First-principles data

[GFN1-xTB (tight binding)] B1 InP: shear modulus (Hill average) = 50.69 GPa, Young's modulus (Hill average) = 130.1 GPa, energy relative to the zinc blende structure = -5.46 meV/atom, Poisson's ratio (Hill average) = 0.283, longitudinal speed of sound in a polycrystal = 5.273 km/s, transverse speed of sound in a polycrystal = 2.899 km/s [experiment: InP (F-43m): Young's modulus = 95 GPa (polycrystal), longitudinal speed of sound = 5.16 km/s; InP (zincblende, F-43m): shear modulus = 36.5 GPa (isotropic polycrystal average), Poisson's ratio = 0.369 (single crystal, 300 K, stress and transverse strain within {111} plane, from measured elastic constants, ultrasonic wave velocities), transverse speed of sound = 3.1 km/s (300 K)]
[DFT (PBEsol)] Ge3N4 [I-43d]: shear modulus (Hill average) = 100.7 GPa, Young's modulus (Hill average) = 256.7 GPa, elastic constant C11 = 263.4 GPa, elastic constant C12 = 153.2 GPa, elastic constant C44 = 150.6 GPa [experiment: Ge3N4 (γ, spinel, Fd-3m): shear modulus = 141 GPa (nanoindentation)]
[GFN1-xTB (tight binding)] Ti5SnC6 [C2/m]: shear modulus (Hill average) = 169.5 GPa, Young's modulus (Hill average) = 422.0 GPa
[MACE-MPA-0 (machine-learned potential)] NbTaLi2O6 [R-3]: shear modulus (Hill average) = 95.43 GPa, Young's modulus (Hill average) = 233.7 GPa, elastic constant C11 = 266.2 GPa, elastic constant C12 = 56.12 GPa, elastic constant C13 = 94.57 GPa, elastic constant C33 = 250.2 GPa
[MACE-MPA-0 (machine-learned potential)] AlInZnO4 [Imma]: shear modulus (Hill average) = 73.80 GPa, Young's modulus (Hill average) = 191.8 GPa
[MACE-MPA-0 (machine-learned potential)] Al4CaSrSi4 [P2/m]: shear modulus (Hill average) = 31.31 GPa, Young's modulus (Hill average) = 80.13 GPa
[SevenNet-0 (machine-learned potential)] Al2MgO4 [Imma]: shear modulus (Hill average) = 109.6 GPa, Young's modulus (Hill average) = 275.5 GPa [experiment: Al2MgO4 (Fd-3m): shear modulus = 106 GPa (294 K, impulse excitation of vibration); Al2MgO4 (spinel, Fd-3m): Young's modulus = 240 GPa (ceramic, sintered, about 5% porosity)]
[PET-OMAD-S (machine-learned potential)] Sn2Si3Ge5 [Cm]: shear modulus (Hill average) = 33.63 GPa, Young's modulus (Hill average) = 85.74 GPa, Poisson's ratio (Hill average) = 0.275, Vickers hardness (empirical estimate) = 5.077 GPa, longitudinal speed of sound in a polycrystal = 4.768 km/s, transverse speed of sound in a polycrystal = 2.656 km/s
[PET-MAD-S 1.6 (machine-learned potential)] BaNa4S2Br2 [P4/mmm] (remark: doubtful: the cell is unstable against strain in DFT): shear modulus (Hill average) = 7.77 GPa, Young's modulus (Hill average) = 20.77 GPa, elastic constant C11 = 32.91 GPa, elastic constant C12 = 19.21 GPa, elastic constant C13 = 14.13 GPa, elastic constant C33 = 30.29 GPa
[MACE-MPA-0 (machine-learned potential)] GaAlSe3 [Cm]: shear modulus (Hill average) = 15.95 GPa, Young's modulus (Hill average) = 41.91 GPa, Poisson's ratio (Hill average) = 0.313, longitudinal speed of sound in a polycrystal = 3.509 km/s, transverse speed of sound in a polycrystal = 1.830 km/s, elastic Debye temperature = 213.6 K
[DFT (PBEsol)] PbGe2Si3N8 [Pm]: shear modulus (Hill average) = 72.40 GPa, Young's modulus (Hill average) = 185.4 GPa
[PET-OMat-S (machine-learned potential)] GaIn3Br3 [Pm-3m]: shear modulus (Hill average) = 17.79 GPa, Young's modulus (Hill average) = 44.61 GPa, elastic constant C11 = 72.29 GPa, elastic constant C12 = 9.15 GPa, elastic constant C44 = 11.88 GPa, Poisson's ratio (Hill average) = 0.254
[MACE-MPA-0 (machine-learned potential)] GaAuO2 [R-3m]: shear modulus (Hill average) = 48.36 GPa, Young's modulus (Hill average) = 129.2 GPa, elastic constant C11 = 180.6 GPa, elastic constant C12 = 80.35 GPa, elastic constant C13 = 90.22 GPa, elastic constant C33 = 359.4 GPa
[PET-OMat-S (machine-learned potential)] TaN [P-62m]: shear modulus (Hill average) = 179.3 GPa, Young's modulus (Hill average) = 450.6 GPa, elastic constant C11 = 514.8 GPa, elastic constant C12 = 216.2 GPa, elastic constant C13 = 167.9 GPa, elastic constant C33 = 644.7 GPa [experiment: Young's modulus = 575.65 GPa (ε, 293 K)]
[WC] diamond cubic Si [Fd-3m]: shear modulus (Hill average) = 59.70 GPa, Young's modulus (Hill average) = 146.9 GPa, elastic constant C11 = 151.1 GPa, elastic constant C12 = 60.54 GPa, elastic constant C44 = 71.83 GPa [experiment: shear modulus = 63.7 GPa (diamond cubic, 300 K, square root of c44(c11-c12)/2 from single-crystal constants), Young's modulus = 162 GPa, C11 = 165.6 GPa (300 K), C12 = 63.9 GPa (cubic, single crystal, 298 K), C44 = 79.56 GPa (cubic, single crystal)]
[MEAM (force field)] NiCoMn2 [Pmmm]: shear modulus (Hill average) = 61.76 GPa, Young's modulus (Hill average) = 165.5 GPa
[PET-OMAD-S (machine-learned potential)] TaSi3C2Ge2 [Cm]: shear modulus (Hill average) = 78.60 GPa, Young's modulus (Hill average) = 199.0 GPa, Poisson's ratio (Hill average) = 0.266, longitudinal speed of sound in a polycrystal = 6.223 km/s, transverse speed of sound in a polycrystal = 3.514 km/s, elastic Debye temperature = 480.9 K
[PBE+D3(BJ)] CdI2-type HfS2: shear modulus (Hill average) = 29.02 GPa, Young's modulus (Hill average) = 70.21 GPa, elastic constant C11 = 147.1 GPa, elastic constant C12 = 27.27 GPa, elastic constant C13 = 8.42 GPa
[DFT-LDA] GeAs2STe3 [R3m]: shear modulus (Hill average) = 28.18 GPa, Young's modulus (Hill average) = 70.69 GPa, elastic constant C11 = 106.4 GPa, elastic constant C12 = 34.44 GPa, elastic constant C13 = 31.01 GPa, elastic constant C33 = 52.62 GPa
[PET-MAD-S 1.6 (machine-learned potential)] AlSc5N6 [P31m]: shear modulus (Hill average) = 71.14 GPa, Young's modulus (Hill average) = 185.4 GPa, elastic constant C11 = 225.7 GPa, elastic constant C12 = 166.5 GPa, elastic constant C13 = 88.58 GPa, elastic constant C33 = 276.8 GPa
[CHGNet 0.3.0 (machine-learned potential)] MnVSr2O6 [P4/mmm]: shear modulus (Hill average) = 59.37 GPa, Young's modulus (Hill average) = 154.5 GPa, elastic constant C11 = 199.5 GPa, elastic constant C12 = 106.5 GPa, elastic constant C13 = 93.40 GPa, elastic constant C33 = 184.5 GPa
[MACE-MPA-0+D3(BJ) (machine-learned potential)] SnSi3O8 [P2/m]: shear modulus (Hill average) = 165.4 GPa, Young's modulus (Hill average) = 410.3 GPa, Poisson's ratio (Hill average) = 0.240, longitudinal speed of sound in a polycrystal = 9.738 km/s, transverse speed of sound in a polycrystal = 5.692 km/s, elastic Debye temperature = 904.5 K
[MACE-MPA-0+D3(BJ) (machine-learned potential)] Ga2Ge4O11 [P-1]: shear modulus (Hill average) = 27.63 GPa, Young's modulus (Hill average) = 67.56 GPa, Poisson's ratio (Hill average) = 0.223
[PET-OMat-S (machine-learned potential)] GaYSc2N4 [Pmmm]: shear modulus (Hill average) = 104.1 GPa, Young's modulus (Hill average) = 261.3 GPa, Poisson's ratio (Hill average) = 0.255, longitudinal speed of sound in a polycrystal = 7.744 km/s, transverse speed of sound in a polycrystal = 4.441 km/s, elastic Debye temperature = 641.9 K